Computed values

PET-OMat-S (machine-learned potential) run on BaNiO2 [Cmcm], +1.2% shear deformation between [001] and [010] (remark: without LO-TO splitting) finished: highest phonon wavenumber at q = 0 (without LO–TO splitting) = 540 1/cm
DFT (PBEsol) run on YCd2SbO6 [R3] (remark: without LO-TO splitting) finished: highest phonon wavenumber at q = 0 (without LO–TO splitting) = 687 1/cm
SG4 run on Cd4Hg2S3TeSe2 [Cm] (remark: without LO-TO splitting) finished: highest phonon wavenumber at q = 0 (without LO–TO splitting) = 280 1/cm
r2SCAN meta-GGA run on SnHgS2 [P3m1], under uniaxial strain of +1.5% in the [11-20] direction (remark: without LO-TO splitting) finished: highest phonon wavenumber at q = 0 (without LO–TO splitting) = 346 1/cm
MACE-MPA-0 (machine-learned potential) run on Ru2C [Pnnm] (remark: doubtful: it relaxed to a cell whose proportions differ from the given one's by over 8%; without LO-TO splitting) finished: highest phonon wavenumber at q = 0 (without LO–TO splitting) = 476 1/cm
PET-OMat-S (machine-learned potential) run on W2Ru3Ir3 [P-6m2] (remark: without LO-TO splitting) finished: highest phonon wavenumber at q = 0 (without LO–TO splitting) = 241 1/cm
r2SCAN meta-GGA run on TaW5 [Cmmm] (remark: without LO-TO splitting) finished: highest phonon wavenumber at q = 0 (without LO–TO splitting) = 222 1/cm
WC run on cadmium orthosilicate [I4/mmm] (remark: without LO-TO splitting) finished: highest phonon wavenumber at q = 0 (without LO–TO splitting) = 818 1/cm
r2SCAN meta-GGA run on Hg4Mg3Se2Te5 [R3m] (remark: without LO-TO splitting) finished: highest phonon wavenumber at q = 0 (without LO–TO splitting) = 292 1/cm
DFT (PBEsol) run on MgAl4As4Se [R3m] (remark: without LO-TO splitting) finished: highest phonon wavenumber at q = 0 (without LO–TO splitting) = 378 1/cm
rVV10 run on Sn3O4 [P21/c] (remark: without LO-TO splitting) finished: highest phonon wavenumber at q = 0 (without LO–TO splitting) = 654 1/cm [experimental value: Sn3O4 (monoclinic, P21/c): highest zone-centre phonon = 700 cm⁻¹ (film, 295 K, Raman)]
HISS run on rhodium monoarsenide [P63/mmc], using the RhSb cell parameters (remark: without LO-TO splitting) finished: highest phonon wavenumber at q = 0 (without LO–TO splitting) = 189 1/cm
r2SCAN meta-GGA run on Hf4Fe [I4/m], at 6 GPa (remark: without LO-TO splitting) finished: highest phonon wavenumber at q = 0 (without LO–TO splitting) = 196 1/cm
r2SCAN meta-GGA run on Zr2Cd [P63/mmc] (remark: without LO-TO splitting) finished: highest phonon wavenumber at q = 0 (without LO–TO splitting) = 178 1/cm
DFT (PBEsol) run on MgCdSe2 [P21/m] (remark: without LO-TO splitting) finished: highest phonon wavenumber at q = 0 (without LO–TO splitting) = 311 1/cm
PET-OMat-S (machine-learned potential) run on Ga5N2P2Sb [R3m] (remark: without LO-TO splitting) finished: highest phonon wavenumber at q = 0 (without LO–TO splitting) = 580 1/cm
HISS run on MgCu2SiSeTe3 [Cm], +2.25% biaxial strain in (001), no Poisson relaxation (remark: without LO-TO splitting) finished: highest phonon wavenumber at q = 0 (without LO–TO splitting) = 386 1/cm
DFT (PBEsol) run on InBN2 [P-4m2], at 3 gigapascals (remark: without LO-TO splitting) finished: highest phonon wavenumber at q = 0 (without LO–TO splitting) = 892 1/cm
DFT (PBEsol) run on CsCl-type RhIn [Pm-3m], -3% biaxial strain in the (001) plane (remark: without LO-TO splitting) finished: highest phonon wavenumber at q = 0 (without LO–TO splitting) = 190 1/cm
r2SCAN meta-GGA run on MnCo [Pmma], at 4 GPa (remark: without LO-TO splitting) finished: highest phonon wavenumber at q = 0 (without LO–TO splitting) = 332 1/cm
r2SCAN meta-GGA run on strontium aluminum niobate [Fm-3m], under uniaxial strain of +0.8% in the [110] direction (remark: without LO-TO splitting) finished: highest phonon wavenumber at q = 0 (without LO–TO splitting) = 844 1/cm
PET-MAD-S 1.6 (machine-learned potential) run on TlHCl2 [R-3m] (remark: without LO-TO splitting) finished: highest phonon wavenumber at q = 0 (without LO–TO splitting) = 741 1/cm
PET-OMat-S (machine-learned potential) run on Y3IrZn2Al3 [P-62m] (remark: without LO-TO splitting) finished: highest phonon wavenumber at q = 0 (without LO–TO splitting) = 305 1/cm
PET-MAD-S 1.6 (machine-learned potential) run on Nb4AsP3 [Pmm2], -4.5% biaxial strain in the (001) plane (remark: without LO-TO splitting) finished: highest phonon wavenumber at q = 0 (without LO–TO splitting) = 408 1/cm
DFT (PBEsol) run on IrPdSi [F-43m] (remark: without LO-TO splitting) finished: highest phonon wavenumber at q = 0 (without LO–TO splitting) = 366 1/cm
r2SCAN meta-GGA run on GaAl2P2As [Imm2] (remark: without LO-TO splitting) finished: highest phonon wavenumber at q = 0 (without LO–TO splitting) = 438 1/cm
DFT (PBEsol) run on BAl3Sb4 [R3m] (remark: without LO-TO splitting) finished: highest phonon wavenumber at q = 0 (without LO–TO splitting) = 543 1/cm
PET-OMat-S (machine-learned potential) run on PbHgSSe [P3m1] (remark: without LO-TO splitting) finished: highest phonon wavenumber at q = 0 (without LO–TO splitting) = 253 1/cm
r2SCAN meta-GGA run on NaLiAg2HfS4 [P-42m], (001) biaxial strain, ε = +2% (remark: without LO-TO splitting) finished: highest phonon wavenumber at q = 0 (without LO–TO splitting) = 445 1/cm
DFT (PBEsol) run on Si4C3Ge [I-42m], +0.5% uniaxial strain along [110] (remark: without LO-TO splitting) finished: highest phonon wavenumber at q = 0 (without LO–TO splitting) = 734 1/cm
r2SCAN meta-GGA run on CoSi [Pnma] (remark: without LO-TO splitting) finished: highest phonon wavenumber at q = 0 (without LO–TO splitting) = 469 1/cm [experimental value: CoSi (P213): highest zone-centre phonon = 420 cm⁻¹ (single crystal, infrared reflectivity)]
r2SCAN meta-GGA run on Cd2Zn3Te5 [I-4m2] (remark: without LO-TO splitting) finished: highest phonon wavenumber at q = 0 (without LO–TO splitting) = 189 1/cm